First-principles data

| Compound | Space group | System | Functional | Remark | Result | expt. |
|---|---|---|---|---|---|---|
| MgTiO3 | R-3 | cell parameters taken from MgSnO3 | DFT-r2SCAN | doubtful | hole mass (harmonic mean over directions) 2.235 m_e | - |
| ScZrGa2 | Pmmm | (001) plane strained biaxially by +2% | MACE-MPA-0 (machine-learned potential) | - | volume 19 Å³ per atom | - |
| Cs2SnPbCl6 | P4/mmm | ε_biax = +2% in the (001) plane, all other strains zero | DFT-PBEsol | - | mean distance to the nearest neighbour 3.029 Å; shortest distance from Cs to its first shell of neighbours 3.941 Å; longest distance from Cs to its first shell of neighbours 4.016 Å | - |
| ZrTaCu2 | P4mm | - | DFT-r2SCAN | - | density of states within about 0.4 eV of the Fermi level 0.833 states/eV per atom | - |
| HfTiO4 | P21/c | - | SevenNet-0 (machine-learned potential) | - | formation energy -3.3 eV per atom | HfTiO4 (orthorhombic alpha-PbO2 type, disordered, Pbcn): formation enthalpy -2034 kJ/mol, or -3.513 eV/atom (powder, 298 K, oxide-melt solution calorimetry with tabulated oxide enthalpies) |
| Fe3Co5 | Pmm2 | ε_[001] = -0.75%, uniaxial | EAM (force field) | - | volume 11 Å³ per atom | - |
| Ba2TiRuO6 | Pmm2 | - | DFT-PBEsol | - | density of states within about 0.2 eV of the Fermi level 0.393 states/eV per atom; spin polarisation near the Fermi level 9.36 %; largest spin moment on one atom 0.196 μB | - |
| Li2SrHfGe2 | P-62m | ε_[11-20] = -1.2%, uniaxial | PET-MAD-S 1.6+D3(BJ) (machine-learned potential) | - | volume 20 Å³ per atom | - |
| ScGaN2 | P4/mmm | - | SevenNet-l3i5 (machine-learned potential) | - | formation energy -1.0 eV per atom | - |
| Sn3C2Si | P3m1 | - | DFT (LDA) | - | calculated band gap 0.0 eV | - |
| 2H-InAs | - | - | LAK | - | volume 30 Å³ per atom | InAs (F-43m): volume 27.79 Å³/atom (diffraction) |
| γ'-MoC | P6_3/mmc | - | PET-OMat-S (machine-learned potential) | - | volume 10 Å³ per atom | - |
| SnSiGe2 | P3m1 | P3m1 site ordering, fraction of unlike pairs = 33% | SevenNet-0 (machine-learned potential) | - | energy relative to the P3m1 order with 17% unlike pairs 1.998 meV/atom | - |
| Ge6SSe3Te2 | C2/m | - | DFT-r2SCAN | - | lattice constant a 17.66 Å; lattice constant b 4.034 Å; lattice constant c 8.109 Å; density 5.686 g/cm³; mean distance to the nearest neighbour 2.763 Å; β of the conventional cell 103.9 ° | - |
| rock-salt TiC | - | - | DFT-PBE | - | density of states within about 0.4 eV of the Fermi level 0.162 states/eV per atom | - |
| Pb4SnS3Te2 | I4mm | ε_[110] = +1%, uniaxial | PET-MAD-S 1.6 (machine-learned potential) | - | energy relative to the unstrained cell 0.897 meV/atom; uniaxial stress, positive in tension 0.978 GPa | - |
| CuZnO2 | Cm | - | BLYP | - | density of states within about 0.2 eV of the Fermi level 0.804 states/eV per atom; largest spin moment on one atom 0.005 μB | - |
| Fe5Co3 | Cmmm | -0.75% biaxial strain in the (001) plane | DFT-PBE | - | density of states within about 0.2 eV of the Fermi level 0.737 states/eV per atom; spin polarisation near the Fermi level -46.12 %; largest spin moment on one atom 2.602 μB; energy relative to the unstrained cell 1.611 meV/atom; mean in-plane stress, positive in tension -2.778 GPa | - |
| CaBaHfZrO6 | Pm | ε_[100] = +3%, uniaxial | DFT-r2SCAN | doubtful | hole mass (harmonic mean over directions) 2.040 m_e | - |
| zinc-blende AlAs | F-43m | - | DFT-r2SCAN | - | longitudinal speed of sound in a polycrystal 6.061 km/s; transverse speed of sound in a polycrystal 3.471 km/s; elastic Debye temperature 404.5 K | longitudinal speed of sound 5.7 km/s (approximate, derived from GaAs/AlAs superlattice line frequencies with elastic model, along growth axis, Raman folded acoustic phonons), Debye temperature 417 K (sphalerite) |
| ZrTiVN | P-6m2 | -2% biaxial strain in the (0001) plane | DFT-PBEsol | - | strain normal to the (0001) plane 1.324 % | - |
| PdIrGe | P6_3/mmc | under 8 GPa pressure | DFT-PBEsol | - | change in volume -3.090 % | - |
| GaAl5As6 | Pmm2 | - | DFT-r2SCAN | doubtful | electron effective mass 0.33 electron masses | - |
| MnTe | P63/mmc | at 0.5 GPa | DFT-PBEsol | - | mean Fermi velocity 3.262 10⁵ m/s; largest spin moment on one atom 3.702 μB | MnTe (NiAs type, P63/mmc) at ambient pressure: ordered moment 5 μB (for Mn) |